First-principles data

r²SCAN predicts that Ge2 Ni1 Y1 (space group #63) has a formation energy per atom of -0.74 eV/atom. r²SCAN predicts that Au2 Mn6 Sn1 (space group #123) has a formation energy per atom of -0.19 eV/atom. r2SCAN+rVV10 gives Br3 Sn1 (space group #148) a calculated density of 4.72 g/cm^3, a decomposition energy ΔEd (compound minus competing phases) of 49 meV atom⁻¹ and a cohesive energy of 2.71 eV/atom. In the lab, Ga2 Sr1 Te4 (I4/mcm) shows a band gap of 0.93 eV (powder, 295 K, diffuse reflectance). HSE gives Ga2 Sr1 Te4 (space group #97) a calculated smallest direct gap of 1.32 eV. r²SCAN gives Cl1 F6 Ga2 Tl1 (space group #8) an atomic volume of 15.3 A^3/atom. HSE predicts that KNaTiO3 (space group C2/c) has an atomic volume of 14.4 A^3/atom. r²SCAN gives LiCrAs (space group P4/nmm) a calculated density of 4.20 g/cm^3, a decomposition energy ΔEd (compound minus competing phases) of 91 meV atom⁻¹, a cohesive energy of 3.10 eV/atom and a density of states at the Fermi energy of 0.63 per eV per atom. r²SCAN gives H3 Li1 Rh1 (space group #221) a calculated density of 4.78 g/cm^3, a decomposition energy ΔEd (compound minus competing phases) of -53 meV atom⁻¹, a cohesive energy of 3.17 eV/atom and a density of states at the Fermi energy of 0.12 per eV per atom. r2SCAN+rVV10 gives K2 Ni1 O2 (space group #139) a modulus of rigidity (G) of 17 GPa and a Young's modulus of 44 GPa. r²SCAN predicts that Ga1 Mg1 Yb1 (space group #189) has a calculated Eg of 0.00 eV. HSE predicts that I6 In3 Li1 (space group #225) has a calculated smallest direct gap of 1.30 eV. PBE with spin-orbit coupling in second variation predicts that K1 O3 Ru1 (space group #148) has a μ_orb(PBE) of the highest-moment atom of -0.024 Bohr magnetons. r²SCAN gives L12 ScPd3 a modulus of rigidity (G) of 58 GPa and a Young's modulus of 155 GPa. r²SCAN gives CaPt3Ge2 (space group Imma) a formation energy per atom of -0.70 eV/atom. GGA-PBE predicts that Cu1 Ge1 La1 (space group #194) has a calculated density of 6.85 g/cm^3, a decomposition energy ΔEd (compound minus competing phases) of -78 meV atom⁻¹, a cohesive energy of 4.50 eV/atom and a density of states at the Fermi energy of 0.21 per eV per atom. GGA-PBE gives Th3Co4Si4 (space group Immm) an atomic volume of 17.5 A^3/atom. r²SCAN gives O7 Ra2 Si2 Sr1 (space group #113) a formation energy per atom of -3.17 eV/atom. r²SCAN predicts that Mo6 Na2 O17 (space group #71) has a calculated density of 4.80 g/cm^3, a decomposition energy ΔEd (compound minus competing phases) of 50 meV atom⁻¹, a cohesive energy of 5.48 eV/atom and a density of states at the Fermi energy of 0.18 per eV per atom. DFT-LDA gives C3 N1 Ti4 (space group #221) an atomic volume of 9.5 A^3/atom. r²SCAN predicts that Mo1 Os1 Ta1 V1 (space group #129) has a net spin moment of 0.00 μB per atom. When CoBr2 (P-3m1) is measured, the density is 4.91 g/cm³ (hexagonal, 298 K). r2SCAN+U+rVV10 gives CdI2-type CoBr2 a calculated density of 4.90 g/cm^3 and a decomposition energy ΔEd (compound minus competing phases) of -375 meV atom⁻¹. r²SCAN gives Al7 Ir1 Mo1 Pt1 (space group #107) a calculated Eg of 0.00 eV. r²SCAN predicts that La2 O4 Sr1 (space group #166) has a formation energy per atom of -3.46 eV/atom. In the lab, MoSi2 (tetragonal, I4/mmm) shows a formation enthalpy of -131.5 kJ/mol, or -0.4543 eV/atom. GGA-PBE predicts that MoSi2 (space group P6222) has a formation energy per atom of -0.47 eV/atom.